Simulation summary

orthorhombic ordered K0.5Li0.5CuBr2 (space group I222), substitutional Mg impurity at the Li site (MgLi), 1 out of 4 | HSE06 | calculated largest energy gap near the Fermi level: 2.880 eV | calculated occupied-unoccupied gap: 0.000 eV
monoclinic Pt6Te7I (space group Pm), pair arrangement: intermediate | HSE06 | density of electronic states g(E) within roughly 0.4 eV on either side of the Fermi level: 0.324 states/eV per atom
hexagonal Zr3PtNi2Zn3 (space group P-62m), (10-10) surface, slab thickness = 12.0 Å | HSE06 | calculated E_g: 0.0 eV
MoCr2 (space group P63/mmc), neutral Cr-on-Mo antisite, 36-atom cell | r2SCAN (remark: doubtful) | density of electronic states g(E) within roughly 0.4 eV on either side of the Fermi level: 1.166 states/eV per atom | electron spin polarization in an energy window around E_F: 1.98 % | total spin magnetic moment of the cell: 3.707 Bohr magnetons | largest on-site spin moment: 2.885 Bohr magnetons
monoclinic CsCdInP2 (space group C2/m) | sX-LDA | calculated E_g: 0.8 eV
tetragonal IrCuAl6 (space group P4/mmm), neutral Al vacancy defect (VAl) (next to 8 Al and 4 Cu), calculated in a cell of 32 atoms | HISS | density of electronic states g(E) within roughly 0.4 eV on either side of the Fermi level: 0.329 states/eV per atom
tetragonal Au4In (space group I4/m) | PET-OMat-S (machine-learned potential) (remark: without LO-TO splitting) | ω_max(Γ): 120 1/cm
AgInTe2 (space group I-42d), Lu substituting for In, 1 in 8 | r2SCAN | calculated largest energy gap near the Fermi level: 0.738 eV | calculated occupied-unoccupied gap: 0.738 eV [experimental value: undoped AgInTe2 (I-42d): band gap 1.04 eV]
tetragonal Hf2Zr2PtAu3 (space group I4mm) | r2SCAN | polycrystalline transverse sound velocity: 2.129 km/s | Debye temperature Θ_D from the average sound velocity: 264.1 K
cubic V6MoFe (space group Pm-3), neutral Fe vacancy defect (Va_{Fe}), relative to the pure elements, supercell of 32 atoms | HSE06 (remark: doubtful: it includes the strain energy of another functional's geometry) | formation energy: 2.2 eV
Pt5Cu4 (space group P1), neutral Pt vacancy (site 2 of 5), 36-atom cell, Pt-rich | HSE06 (remark: doubtful: it includes the strain energy of another functional's geometry) | formation energy: 1.4 eV
rhombohedral BaPtPd2Ga4 (space group R-3m), neutral N in an interstitial position (N_{i}), relative to the pure elements, supercell of 32 atoms | HSE06 (remark: doubtful: it includes the strain energy of another functional's geometry) | formation energy: 1.3 eV
orthorhombic Sr4Fe4O11 (space group Cmmm), substitutional S impurity at the O site (SO) (site 1 of 3), 1 out of 22 | HSE06 (remark: not the ground state) | density of electronic states g(E) within roughly 0.4 eV on either side of the Fermi level: 0.001 states/eV per atom | total spin magnetic moment of the cell: 34 Bohr magnetons | largest on-site spin moment: 4.123 Bohr magnetons
In3Al3N2As4 (space group P3m1), S substituting for As (site 3 of 4), 1 in 12 | r2SCAN | cell parameter a: 3.901 Å | c: 19.18 Å | ⟨d_NN⟩ (dopant site, 4-fold coordination): 2.444 Å | change in cell volume per atom: 0.314 %
triclinic Al11RhO18 (space group P1), pair arrangement: intermediate | DD-RSH-CAM (remark: doubtful: the cells may differ in a second way, such as a distortion that only some of them made, so their differences needn't come from the stated change) | calculated largest energy gap near the Fermi level: 6.227 eV | calculated occupied-unoccupied gap: 6.227 eV
hexagonal NiCu15 (space group P-6m2) | optB88-vdW | density of electronic states g(E) within roughly 0.4 eV on either side of the Fermi level: 0.351 states/eV per atom